DFT results

PBEsol gives Au$_{4}$InSn$_{3}$ (Pmm2) (at the lattice parameters of Au$_{4}$AgSn$_{3}$) a calculated band gap of 0.00 eV.

HSE06 gives Cu2CoCrO4 (C2/m) (+2.4% biaxial strain in the (001) plane, other dimensions held) a calculated band gap of 2.50 eV.

HSEsol gives B20 nickel monosilicide (P2$_{1}$3) (uniaxial strain ∥ [111]: +2.4%, transverse dimensions constant) a calculated band gap of 0.00 eV. As measured, unstrained NiSi (Pnma) has a band gap of 0 eV (a metal, no gap).

SCAN gives MgGeN$_{2}$ (magnesium germanium nitride) (P6$_{3}$/mmc) a calculated band gap of 0.63 eV. As measured, MgGeN2 (Pna21) has a band gap of 4.28 eV (film, optical transmittance).

PBE0 gives KLiGa$_{2}$S$_{4}$ (I-4) a calculated band gap of 4.41 eV.

SCAN gives AlPbO3 (P-31m) a calculated band gap of 0.41 eV.

HSE06 gives Al$_{2}$Ga$_{2}$N$_{2}$AsSb (Pmm2) a calculated band gap of 0.00 eV.

HSEsol gives MgCdZnO$_{3}$ (P-3m1) a calculated band gap of 2.59 eV.

r²SCAN gives Ti2N (P-3m1) (+3.6% shear strain between [11-20] and [1-100]) a calculated band gap of 0.00 eV.

HSE06 gives NaBeSb (P6$_{3}$/mmc) a calculated band gap of 1.48 eV.

HSE06 gives Sc2BiO2 (I4/mmm) (on the lattice of Y2BiO2) a calculated band gap of 0.00 eV.

evGW@r²SCAN predicts that TiAuGa (F-43m) has a calculated band gap of 0.81 eV.